DFT results

| compound | symmetry | system | method | remark | volume [Å³/atom] | experiment |
|---|---|---|---|---|---|---|
| Ba2MgUO6 | Fm-3m, No. 225 | (111) plane strained biaxially by +2% | PET-OMat-S+D3(BJ) (machine-learned potential) | - | 15 | - |
| alpha-Ta | - | - | rev-vdW-DF2 | - | 18 | volume = 18.06 Å³/atom (diffraction) |
| CsAg2TlSe2 | P-3m1, No. 164 | - | GAM | - | 33 | - |
| NpSn3 | Pm-3m, No. 221 | (001) plane strained biaxially by +4.5% | LDA | - | 24 | unstrained NpSn3 (Pm-3m): volume = 24.77 Å³/atom (diffraction) |
| NaLa2TlSe3S | C2/m, No. 12 | C2/m ordered phase, 50% dissimilar pairs | HSE06 | - | 30 | - |
| MgSb2O6 | P-421m | - | SevenNet-0 (machine-learned potential) | - | 12 | MgSb2O6 (P42/mnm): volume = 10.97 Å³/atom (diffraction) |
| FeAs | I41md | - | rev-vdW-DF2 | - | 14 | FeAs (Pnma): volume = 13.82 Å³/atom (diffraction) |
| Mg2Ru3O8 | C2/m, No. 12 | - | MACE-MPA-0 (machine-learned potential) | - | 11 | - |
| LaLuAl2O6 | R32, No. 155 | - | PBEsol | - | 10 | - |
| NaHgSe | C2/m | - | HSE06 | doubtful: it relaxed to a cell whose proportions differ from the given one's by over 8% | 31 | - |
| ZnGa2SnN4 | Pm, No. 6 | - | SOGGA11 | - | 12 | - |
| HfNb2P | Cmcm | at 10 GPa | r2SCAN | - | 17 | - |